With GGA-PBEsol, we obtain for monoclinic BaAl2HfO6 (space group P21/m) a volumetric mass density of 5.652 g/cm^3, a mean distance to the closest neighbouring atom of 1.869 Å, a length of lattice vector a of 5.311 Å, a cell parameter along the b axis of 9.594 Å, a c-axis length of 5.372 Å and a lattice angle β of the conventional cell of 90.19 deg.
Calculations on orthorhombic PbZnSSe (space group Pmm2) with r²SCAN yield a volumetric mass density of 5.638 g/cm^3, a mean distance to the closest neighbouring atom of 2.522 Å, a length of lattice vector a of 4.065 Å, a cell parameter along the b axis of 4.262 Å, a c-axis length of 6.521 Å and a mean Zn-site bond distance (CN = 4) of 2.435 Å.
With GGA-PBE, we obtain for hexagonal Ta5C6 (space group P63/mcm) a volumetric mass density of 12.31 g/cm^3, a mean distance to the closest neighbouring atom of 2.209 Å, a length of lattice vector a of 5.483 Å, a c-axis length of 10.12 Å and a mean C-site bond distance (CN = 5) of 2.214 Å.
Calculations on trigonal Ba2Bi2Te5 (space group P-3m1) with rVV10 yield a volumetric mass density of 6.107 g/cm^3, a mean distance to the closest neighbouring atom of 3.295 Å, a length of lattice vector a of 4.992 Å, a c-axis length of 16.76 Å and a mean Ba-site bond distance (CN = 3) of 3.324 Å.
With GGA-PBEsol, we obtain for rhombohedral ScGaAl2O6 (space group R3) (R3 order with 50% unlike pairs) a volumetric mass density of 4.583 g/cm^3, a mean distance to the closest neighbouring atom of 1.906 Å, a length of lattice vector a of 4.972 Å and a c-axis length of 26.88 Å.
With GGA-PBEsol, we obtain for wurtzite LiF (at 6 GPa) a volumetric mass density of 2.482 g/cm^3, a mean distance to the closest neighbouring atom of 1.848 Å and a min. NN distance for Li of 1.848 Å. As measured, LiF (Fm-3m) at ambient pressure has a density of 2.64 g/cm³ (single crystal, 295.4 K).
With GGA-PBEsol, we obtain for C14 ZrMn2 (space group P63/mmc) a volumetric mass density of 8.079 g/cm^3, a mean distance to the closest neighbouring atom of 2.555 Å, a length of lattice vector a of 4.857 Å, a c-axis length of 8.092 Å and a mean Zr-site bond distance (CN = 16) of 2.897 Å. In experiments on it, a = 5.035 Å.
With r²SCAN, we obtain for orthorhombic CsAsCl4 (space group Cmmm) a volumetric mass density of 2.770 g/cm^3, a mean distance to the closest neighbouring atom of 2.634 Å, a length of lattice vector a of 10.32 Å, a cell parameter along the b axis of 10.40 Å, a c-axis length of 3.904 Å and a mean first-shell distance at the Cl site of 2.530 Å.
With GGA-PBEsol, we obtain for hexagonal SnAl2 (space group P6222) a volumetric mass density of 4.760 g/cm^3, a mean distance to the closest neighbouring atom of 2.942 Å, a length of lattice vector a of 5.163 Å, a c-axis length of 7.827 Å and a mean Sn-site bond distance (CN = 10) of 2.993 Å.
Calculations on η-AuSn4 (space group Ccce) with GGA-PBEsol yield a volumetric mass density of 8.984 g/cm^3, a mean distance to the closest neighbouring atom of 2.856 Å, a length of lattice vector a of 6.559 Å, a cell parameter along the b axis of 11.75 Å, a c-axis length of 6.444 Å and a mean Au-site bond distance (CN = 8) of 2.873 Å. In experiments on it, a = 6.516 Å (298 K, Bond X-ray diffractometry, on the paper's own axes). In experiments on AuSn4 (η, PtSn4 type, Aea2), the density is 9.2 g/cm³.
With GGA-PBEsol, we obtain for rock-salt TiN (+1% biaxial strain in the (110) plane) a volumetric mass density of 5.455 g/cm^3, a mean distance to the closest neighbouring atom of 2.106 Å, a minimum first-shell coordination distance d_min of N of 2.106 Å, a d_max from N to its first coordination shell of 2.123 Å and an out-of-plane strain ε⊥ for the (110) orientation of -0.604 %. As measured, unstrained TiN (NaCl (B1) type, Fm-3m) has a density of 5.398 g/cm³ (298 K, theoretical density).
Calculations on orthorhombic La2LuAl3O9 (space group Cmmm) with GGA-PBE yield a volumetric mass density of 7.017 g/cm^3, a mean distance to the closest neighbouring atom of 2.026 Å, a length of lattice vector a of 5.334 Å, a cell parameter along the b axis of 15.97 Å, a c-axis length of 3.766 Å and a mean Lu-site bond distance (CN = 12) of 2.625 Å.
With GGA-PBEsol, we obtain for Bi4SbO4I (space group C2/m) a volumetric mass density of 9.374 g/cm^3, a mean distance to the closest neighbouring atom of 2.497 Å, a length of lattice vector a of 13.35 Å, a cell parameter along the b axis of 3.937 Å, a c-axis length of 8.101 Å and a lattice angle β of the conventional cell of 107.0 deg.
Calculations on L21 Co2FeAl (+0.5% uniaxial strain along [001]) with GGA-PBE yield a volumetric mass density of 7.148 g/cm^3, a mean distance to the closest neighbouring atom of 2.474 Å, a minimum first-shell coordination distance d_min of Co of 2.474 Å, a d_max from Co to its first coordination shell of 2.474 Å and an average transverse strain of -0.184 %.
Calculations on trigonal TaAsF (space group P3m1) with PBE+D3(BJ) yield a volumetric mass density of 9.466 g/cm^3, a mean distance to the closest neighbouring atom of 2.414 Å, a length of lattice vector a of 2.895 Å and a mean As-site bond distance (CN = 3) of 2.759 Å.
With GGA-PBEsol, we obtain for tetragonal Sr2SnRuO6 (space group I4/m) a volumetric mass density of 6.435 g/cm^3, a mean distance to the closest neighbouring atom of 2.108 Å, a length of lattice vector a of 5.587 Å, a c-axis length of 8.117 Å and a mean Ru-site bond distance (CN = 6) of 1.991 Å.
With GGA-PBEsol, we obtain for tetragonal La2ScAlO6 (space group P4/mmm) a volumetric mass density of 6.211 g/cm^3, a mean distance to the closest neighbouring atom of 2.069 Å, a length of lattice vector a of 3.927 Å, a c-axis length of 7.727 Å and a mean Sc-site bond distance (CN = 6) of 1.991 Å.
With GGA-PBEsol, we obtain for hexagonal SnSiC2 (space group P63mc) (P3m1 order with 50% unlike pairs) a volumetric mass density of 5.436 g/cm^3 and a mean distance to the closest neighbouring atom of 1.954 Å.
Calculations on tetragonal Ni4CuAl3 (space group P4/mmm) with GGA-PBEsol yield a volumetric mass density of 6.860 g/cm^3, a mean distance to the closest neighbouring atom of 2.459 Å, a length of lattice vector a of 5.620 Å, a c-axis length of 2.906 Å and a mean Cu-site bond distance (CN = 8) of 2.468 Å.
Calculations on LiHV2O6 (space group R3) with GGA-PBE yield a volumetric mass density of 3.802 g/cm^3, a mean distance to the closest neighbouring atom of 1.653 Å, a length of lattice vector a of 4.729 Å, a c-axis length of 13.92 Å and a mean first-shell distance at the V site of 1.850 Å.
With GGA-PBE, we obtain for Ag2AlGaSe4 (space group I-42m) a volumetric mass density of 5.119 g/cm^3 and a mean distance to the closest neighbouring atom of 2.501 Å.
Calculations on monoclinic CeSnO4 (space group C2/c) with GGA-PBEsol yield a volumetric mass density of 6.953 g/cm^3, a mean distance to the closest neighbouring atom of 2.081 Å, a length of lattice vector a of 7.048 Å, a cell parameter along the b axis of 11.02 Å, a c-axis length of 5.175 Å and a lattice angle β of the conventional cell of 129.9 deg.
With GGA-PBE, we obtain for hexagonal ZrNiCu (space group P-62m) a volumetric mass density of 7.812 g/cm^3, a mean distance to the closest neighbouring atom of 2.549 Å, a length of lattice vector a of 6.763 Å, a c-axis length of 3.437 Å and a mean Cu-site bond distance (CN = 12) of 2.792 Å.
Calculations on orthorhombic Cu3TaAs2I2 (space group Imm2) with GGA-PBEsol yield a volumetric mass density of 6.669 g/cm^3, a mean distance to the closest neighbouring atom of 2.483 Å, a length of lattice vector a of 6.872 Å, a cell parameter along the b axis of 8.246 Å and a c-axis length of 13.62 Å.
With GGA-PBEsol, we obtain for cubic HfIn3N4 (space group Pm-3m) a volumetric mass density of 9.541 g/cm^3, a mean distance to the closest neighbouring atom of 2.327 Å, a length of lattice vector a of 4.653 Å and a mean In-site bond distance (CN = 6) of 2.327 Å.
Calculations on KO4I (space group I41/a) with GGA-PBEsol yield a volumetric mass density of 3.669 g/cm^3, a length of lattice vector a of 5.773 Å and a c-axis length of 12.49 Å. Measurements on KO4I (I41/a) find a density of 3.618 g/cm³ (tetragonal, 288 K) and a = 5.731, c = 12.605 Å (scheelite, 303 K, X-ray powder diffraction).
With LDA, we obtain for trigonal Se (space group P3121) a volumetric mass density of 5.746 g/cm^3, a mean distance to the closest neighbouring atom of 2.447 Å, a length of lattice vector a of 3.929 Å, a c-axis length of 5.123 Å and a mean Se-site bond distance (CN = 2) of 2.447 Å. When it is measured, a = 4.3, c = 4.89 Å (diffraction). When Se (phase not stated) is measured, the density is 4.79 g/cm³ (at STP).
Calculations on tetragonal SrPbZr2O6 (space group P4/mmm) with GGA-PBE yield a volumetric mass density of 6.514 g/cm^3, a mean distance to the closest neighbouring atom of 2.258 Å, a length of lattice vector a of 4.180 Å, a c-axis length of 8.365 Å and a mean Zr-site bond distance (CN = 6) of 2.091 Å.
With GGA-PBE, we obtain for cubic TiGe (space group F-43m) a volumetric mass density of 4.006 g/cm^3, a mean distance to the closest neighbouring atom of 2.531 Å, a length of lattice vector a of 5.846 Å and a mean Ti-site bond distance (CN = 4) of 2.531 Å. As measured, TiGe (orthorhombic, Pmm2) has a density of 5.86 g/cm³.
With GGA-PBEsol, we obtain for NaCl-type CeSb (+1% biaxial strain in the (001) plane) a volumetric mass density of 6.968 g/cm^3, a mean distance to the closest neighbouring atom of 3.126 Å, a minimum first-shell coordination distance d_min of Ce of 3.126 Å, a d_max from Ce to its first coordination shell of 3.159 Å and an out-of-plane strain ε⊥ for the (001) orientation of -0.049 %.
With GGA-PBE, we obtain for A15 Zr3Au (space group Pm-3n) (-1% biaxial strain in the (110) plane) a volumetric mass density of 9.374 g/cm^3, a mean distance to the closest neighbouring atom of 2.828 Å, a minimum first-shell coordination distance d_min of Zr of 2.734 Å, a d_max from Zr to its first coordination shell of 3.393 Å and an out-of-plane strain ε⊥ for the (110) orientation of 0.958 %.
Calculations on orthorhombic ZrHf3O8 (space group Cmmm) with GGA-PBE yield a volumetric mass density of 8.091 g/cm^3, a mean distance to the closest neighbouring atom of 2.106 Å, a length of lattice vector a of 6.906 Å, a cell parameter along the b axis of 6.913 Å, a c-axis length of 6.489 Å and a mean Hf-site bond distance (CN = 6) of 2.107 Å.